{"compound": "hexagonal MgSe2", "space_group": "P6_3/mmc", "method": "LDA", "calculated band gap E_g [eV]": 0.00}
{"compound": "monoclinic Cd3Cu2O8Sn3", "space_group": "C2", "method": "r2SCAN", "cell volume per atom [A^3/atom]": 14.7}
{"compound": "trigonal AuInS2", "space_group": "P3m1", "method": "LDA", "heat of formation [eV per atom]": -0.30}
{"compound": "LiSbO3", "space_group": "R-3", "method": "PBEsol", "total (electronic + ionic) dielectric constant": 10.4}
{"compound": "rhombohedral Mg2O7Zn5", "space_group": "R3m", "system": "+0.5% biaxial strain in the (10-10) plane", "method": "rigid-ion Morse (force field)", "cell volume per atom [A^3/atom]": 11.8}
{"compound": "monoclinic Pt2Se4TaTe2", "space_group": "C2/m", "method": "PBEsol", "mass density [g/cm^3]": 9.020, "nearest-neighbor distance averaged over all atoms [Å]": 2.582, "unit-cell parameter a [Å]": 6.585, "cell parameter along the b axis [Å]": 11.07, "lattice angle β of the conventional cell [°]": 95.77, "average Ta-site bond length (6 nearest neighbors) [Å]": 2.645}
{"compound": "α-Sn", "method": "r2SCAN", "cell volume per atom [A^3/atom]": 35.2, "observed": "volume = 34.19 Å³/atom (diffraction)"}
{"compound": "Ge2GaSbTe5", "space_group": "R3m", "method": "r2SCAN+rVV10", "remark": "doubtful", "density of electronic states g(E) within roughly 0.2 eV on either side of the Fermi level [states/eV per atom]": 0.330}
{"compound": "cubic EuO3Ti", "system": "+2.4% biaxial strain in the (110) plane", "method": "PW91", "net magnetization [μB per atom]": 1.37, "observed": "unstrained EuO3Ti (I4/mcm): saturation moment per atom = 1.386 μB (powder, in a saturating field, 1.3 K, saturation magnetisation above 1.4 T)"}
{"compound": "1T-Se2Ti", "method": "PBE+D3(BJ)", "density of electronic states g(E) within roughly 0.2 eV on either side of the Fermi level [states/eV per atom]": 0.313, "mean magnitude of the group velocity on the Fermi surface [10⁵ m/s]": 4.198, "ħω_p (directional average) [eV]": 2.822, "basal-plane Drude plasma energy ħω_p [eV]": 3.097, "Drude ħω_p (c-axis component) [eV]": 2.173, "ρ_0λ averaged over transport directions [10⁻¹⁶ Ω m²]": 30.18, "observed": "plasma energy = 0.992 eV (single crystal, in the basal plane, 300 K, Drude-Lorentz fit to infrared reflectance)"}
{"compound": "trigonal Co2V", "space_group": "P-3m1", "system": "on the lattice of VCr2", "method": "PBEsol", "nearest-neighbor distance averaged over all atoms [Å]": 2.419, "average Co-site bond length (12 nearest neighbors) [Å]": 2.592}
{"compound": "rhombohedral Cl3Cs2GeI3", "space_group": "R3m", "method": "rSCAN", "remark": "doubtful: it includes the strain energy of another functional's geometry", "heat of formation [eV per atom]": -1.31}
{"compound": "HfZr2TiS8", "space_group": "Pmm2", "method": "PBE+U", "net magnetization [μB per atom]": 0.02}
{"compound": "Cd4Hg2SeS5", "space_group": "P3m1", "system": "+3% biaxial strain in the (11-20) plane", "method": "PBEsol", "E_strain [meV/atom]": 12.33, "average in-plane stress (σ_xx + σ_yy)/2 (tensile > 0) [GPa]": 2.551}
{"compound": "rhombohedral Al5BN6", "space_group": "R3", "method": "PBEsol", "electron effective mass [m₀]": 0.35}
{"compound": "rock-salt CTa", "system": "-2.4% biaxial strain in the (001) plane", "method": "PBE", "mass density [g/cm^3]": 14.83, "nearest-neighbor distance averaged over all atoms [Å]": 2.186, "shortest bond length from C to its first coordination sphere [Å]": 2.186, "first-shell C bond distance (max.) [Å]": 2.261, "(001) out-of-plane strain [%]": 0.978, "observed": "unstrained CTa (fcc, Fm-3m): density = 14.5 g/cm³"}